{"formula": "Zn2SnSiP4", "sg": "I-4", "xc": "r²SCAN", "atomic volume [Å³ per atom]": 20.7}
{"formula": "LiZnSBr", "sg": "P3m1, #156", "case": "at the lattice parameters of LiCdSBr", "xc": "r²SCAN", "⟨d_NN⟩ [Å]": 2.521, "average Zn-site bond length (4 nearest neighbors) [Å]": 2.523}
{"formula": "4H-SiC", "case": "at a pressure of 10 GPa", "xc": "LDA (VWN)", "calculated band gap [eV]": 2.19, "measured": "SiC (4H, P63mc) at ambient pressure: band gap 3.26 eV (below 5 K)"}
{"formula": "Zn3S2Te", "sg": "I-4m2, #119", "xc": "r²SCAN", "remark": "doubtful", "hole effective mass m_h* harmonically averaged over directions [m0]": 0.327}
{"formula": "NiAs-type MgTe", "sg": "P6_3/mmc, #194", "xc": "r²SCAN", "atomic volume [Å³ per atom]": 26.3, "measured": "MgTe (P63mc): volume 32.42 Å³/atom (diffraction)"}
{"formula": "Sc3In3YN7", "sg": "R3m, #160", "xc": "r²SCAN", "calculated band gap [eV]": 1.72}
{"formula": "Na2Fe2OTe2", "sg": "I4/mmm, #139", "xc": "HSE06", "total magnetic moment per atom [Bohr magnetons per atom]": 1.14}
{"formula": "Zr2In", "sg": "I4/mmm, #139", "xc": "HSEsol", "remark": "without LO-TO splitting", "highest Γ-point phonon frequency [cm⁻¹]": 176}
{"formula": "Ga2AlSb2As", "sg": "Imm2, #44", "xc": "SevenNet-0 (machine-learned potential)", "formation energy per atom [eV/atom]": -0.24}
{"formula": "Sr2GeO4", "sg": "I4/mmm, #139", "xc": "LAK", "remark": "doubtful: it includes the strain energy of another functional's geometry", "formation energy per atom [eV/atom]": -2.72}
{"formula": "Al2Ga3N4P", "sg": "Imm2, #44", "xc": "evGW0@r2SCAN", "calculated band gap [eV]": 1.58}
{"formula": "Mg5Ag", "sg": "R32, #155", "xc": "HISS", "calculated band gap [eV]": 0.00}